In the lab, unstrained MgO (rocksalt, Fm-3m) shows a highest zone-centre phonon of 401 cm⁻¹ (powder, IR absorption). MgO (magnesium oxide) [Fm-3m] (+1% uniaxial strain along [111]) was studied in PBEsol (remark: without LO-TO splitting), where its maximum zone-center phonon frequency (no LO-TO splitting) equals 380 1/cm.
Within HSE06, ReIn [P6/mmm] (on the lattice of MnIn) is found to have a lowest zone-center optical phonon frequency (negative if imaginary) of -63.29 1/cm.
Within r2SCAN+D3(BJ), N3Cl (chlorine azide) [Cmc2_1] (at 4 GPa) is found to have a theoretical energy gap of 2.18 eV.
Within r2SCAN+D3(BJ), SrCdCu4O6 [Pmm2] (+1.2% biaxial strain in the (001) plane) is found to have an average volume per atom of 12.4 Å³ per atom.
La2Ir2Zn [Immm] was studied in PET-OMat-S (machine-learned potential), where its bulk modulus B_0 equals 101 GPa.
Within PBEsol+D3(BJ), BiSF [P3m1] (remark: doubtful: it relaxed to a cell whose proportions differ from the given one's by over 8%) is found to have a ΔE_f of -1.31 eV atom⁻¹.
Cd2Hg3Te5 [R3m] (-3% biaxial strain in the (0001) plane) was studied in r2SCAN, where its lowest zone-center optical phonon frequency (negative if imaginary) equals 15.61 1/cm.
Within revTPSS, CoPtSi [F-43m] is found to have a ΔE_f of -0.51 eV atom⁻¹.
Within PBEsol, AgInRuH6 [P312] is found to have an average volume per atom of 9.8 Å³ per atom.
Within PET-MAD-S 1.6 (machine-learned potential), Pb3Mg2S3Se2 [R3m] is found to have a polycrystalline shear modulus in the Voigt-Reuss-Hill approximation of 30.68 GPa, a Young's modulus (Voigt–Reuss–Hill average) of 78.30 GPa, an elastic stiffness c11 of 91.26 GPa, an elastic stiffness c12 of 37.31 GPa, an elastic stiffness c13 of 42.27 GPa and an elastic stiffness c33 of 99.68 GPa.
NaAg3Br3I [P4/mmm] was studied in SG4, where its bulk modulus B_0 equals 39 GPa.
InAl5AsSb5 [P3m1] was studied in HISS, where its lowest zone-center optical phonon frequency (negative if imaginary) equals 34.40 1/cm.